Computed values

When ordered Mg₀.₅Hg₀.₅S (P4̄m2) ([001] axis strained uniaxially by -2%) is calculated with MS2, the volume is 24.2 Å³/atom.
When lithium gallate (LiGaO₂) (I4₁/amd) is calculated with SCAN, the calculated smallest direct gap is 4.481 eV. Measurements on LiGaO2 (Pna21) find a band gap of 5.6 eV (powder, optical band gap).
When rock-salt RbCl (Fm-3m) is calculated with revPBE+D3(BJ), the volume is 37.4 Å³/atom. When RbCl (Fm-3m) is measured, the volume is 35.60 Å³/atom (diffraction).
We ran DFT (LDA) on CuAu-ordered InGaP2 (P-4m2) (-2% biaxial strain in the (001) plane) and found that its mean electron mass is 0.09 m_e. Experimentally, InGaP2 (alloy, F-43m) has an electron mass of 0.092 m_e (film, optically detected cyclotron resonance).